Lattice constant c: calculated and measured

YOI (P4/nmm): calculated: rev-vdW-DF2 9.176 Å; rVV10 9.221 Å; PBE+D3(BJ) 9.099 Å | expt.: 9.2 Å
HgBr (I4/mmm): calculated: HSE06+D3 11.25 Å; r2SCAN+D3(BJ) 11.29 Å | expt.: 11.132 Å (tetragonal); 11.12 Å (calomel type (D3_1)); 11.1 Å (tetragonal, single crystal); 11.138 Å
NaNdTiO4 (P4/nmm): calculated: PBEsol 12.88 Å | expt.: 12.848 Å (single crystal, single-crystal X-ray diffraction); 12.79 Å (tetragonal, X-ray diffraction)
rhombohedral K2Sn2O3 (R-3m): calculated: PBE 14.44 Å; PBEsol 14.08 Å | expt.: 14.327 Å (single crystal, single-crystal X-ray diffraction)
NaEuS2 (R-3m): calculated: PBEsol 19.55 Å | expt.: 19.92 Å (powder, diffraction)
NaNdO2 (I41/amd): calculated: PBEsol 10.68 Å; PBE 10.89 Å | expt.: 10.862 Å (tetragonal α-LiFeO2 structure)
SmSeF (P4/nmm): calculated: PBEsol 7.117 Å | expt.: 7.1 Å (PbFCl type)
Pb5Ge3O11 (P3): calculated: vdW-DF-cx 10.69 Å; PBE 10.94 Å; vdW-DF3-opt2 10.74 Å; HSE06 10.83 Å; optB86b-vdW 10.73 Å; PBE0 10.82 Å; r²SCAN 10.73 Å; PBEsol 10.69 Å | expt.: 10.624 Å (ferroelectric, trigonal P3)
Sr5Ge3 (I4/mcm): calculated: r²SCAN 15.81 Å | expt.: 15.771 Å (298 K, diffraction)
NaErSe2 (R-3m): calculated: PBEsol 20.45 Å | expt.: 20.8 Å (α-NaFeO2 type, hexagonal axes); 20.798 Å (300 K, powder X-ray diffraction)
AgAuF4 (I4/mcm): calculated: LDA 10.59 Å; PBEsol 10.69 Å; r²SCAN 10.77 Å; PBE 10.94 Å | expt.: 10.817 Å (diffraction)
CH6F6N3P (R-3m): calculated: HSE06+D3 16.08 Å | expt.: 17.031 Å (diffraction)
famatinite Cu3SbS4 (I-42m): calculated: PBEsol 10.65 Å; r²SCAN 10.74 Å | expt.: 10.76 Å (famatinite); 10.762 Å (tetragonal famatinite, ceramic, 300 K, powder XRD)
Cs2PdI6 (I4/mmm): calculated: r²SCAN 9.217 Å; PBEsol 8.97 Å | expt.: 9.24 Å (single crystal, single-crystal X-ray diffraction)
stannite Cu2HgSiTe4 (I-42m): calculated: PBE 11.94 Å; r²SCAN 11.84 Å; HSE06 11.92 Å; PBEsol 11.77 Å | expt.: 11.831 Å (stannite, 300 K)
ErCo4B (P6/mmm): calculated: PBE 6.812 Å | expt.: 6.858 Å (CeCo4B type, 298 K); 6.869 Å (CeCo4B type, 298 K)